Computed values

HSEsol gives manganese bromide (MnBr2) (space group C2/m, #12) (+1.6% biaxial strain parallel to (001)) a calculated band-gap energy of 4.36 eV. As measured, MnBr2 (P-3m1) has a band gap of 4.4 eV (film, 1 layer, 1.7 K, scanning tunnelling spectroscopy). MACE-MPA-0 (machine-learned potential) gives K2MgSiO4 (space group F-43m, #216) a lowest zone-center optical phonon frequency (negative if imaginary) of -161.8 cm⁻¹. DFT-LDA gives ordered Hf0.5Zr0.5 (space group P-6m2, #187) (-1% biaxial strain parallel to (0001)) (remark: without LO-TO splitting) a maximum zone-center phonon frequency (no LO-TO splitting) of 149 cm⁻¹. MACE-MPA-0 (machine-learned potential) gives ordered Ta0.25Nb0.75C (space group Imm2, #44) a Hill-averaged shear modulus GH of 83.94 GPa, a Hill Young's modulus EH of 231.7 GPa, a Voigt-Reuss-Hill Poisson ratio ν_VRH of 0.380, a vL (polycrystal) of 6.956 km s⁻¹, a S-wave velocity of the polycrystalline material of 3.060 km s⁻¹ and a Debye characteristic temperature from elastic data of 452.3 K. DFT (PBE) gives lanthanum gallium selenide (LaGaSe3) (space group R3c, #161) a D_calc of 4.551 g/cm³, a mean nearest-neighbor separation of 2.482 angstrom, a unit-cell parameter a of 7.131 angstrom, a lattice parameter c of 22.15 angstrom and a minimum nearest-neighbour distance for Ga of 2.348 angstrom. r2SCAN meta-GGA gives Sn3GeSi2N8 (space group Pm, #6) (+0.75% biaxial strain parallel to (100)) a calculated band-gap energy of 1.67 eV. PBE+D3(BJ) gives TaMo3S6Se2 (space group Imm2) (-1% uniaxial strain along [100]) (remark: doubtful) a N(E) within ~0.4 eV of EF of 0.243 states/eV per atom. PBE+D3(BJ) gives Pt3SSe5 (space group P3m1, #156) (+3% biaxial strain parallel to (0001)) an average volume per atom of 19.6 Å³ per atom. DFT-LDA gives γ-GaSe (space group R3m) an average volume per atom of 23.7 Å³ per atom. Experiment gives GaSe (P63/mmc) a volume of 24.24 Å³/atom (diffraction). DFT (PBE) predicts that hexagonal Na3Bi (space group P63/mmc) (remark: doubtful) has a Hill-averaged shear modulus GH of 10.24 GPa, a Hill Young's modulus EH of 25.73 GPa, an elastic stiffness coefficient c11 of 35.13 GPa, an elastic stiffness coefficient c12 of 14.39 GPa, an elastic stiffness coefficient c13 of 4.37 GPa and an elastic stiffness coefficient c33 of 42.17 GPa. DFT (PBE) gives calcium zinc silicide (Ca2Zn3Si) (space group R-3m, #166) a formation energy from the elements of -0.28 eV per atom. MACE-MPA-0 (machine-learned potential) gives sodium bismuth telluride (NaBiTe2) (space group I41/amd, #141) (+4.5% shear deformation between [110] and [001]) (remark: doubtful: the cells may differ in a second way, such as a distortion that only some of them made, so their differences needn't come from the stated change) a strain energy per atom of -3.466 meV atom⁻¹ and a shear stress τ of 0.314 GPa. GFN1-xTB (tight binding) predicts that Nb2Mo2SSe7 (space group P3m1, #156) (-1% biaxial strain parallel to (0001)) has a calculated band-gap energy of 0.00 eV. GLLB-SC gives Mg3Cd3S4Se2 (space group Cm) a calculated lowest direct band-gap energy E_dir of 1.615 eV. DFT (PBE) gives W2Al (space group P42/mnm) (-0.5% biaxial strain in the (110) plane) a N(E) within ~0.4 eV of EF of 0.522 states/eV per atom, a strain energy per atom of 1.069 meV atom⁻¹ and a mean in-plane stress σ∥ (positive = tensile) of -2.337 GPa. RPBE gives ZnO (space group F-43m) (+2% biaxial strain in the (111) plane) a strain energy per atom of 6.669 meV atom⁻¹ and a mean in-plane stress σ∥ (positive = tensile) of 4.235 GPa.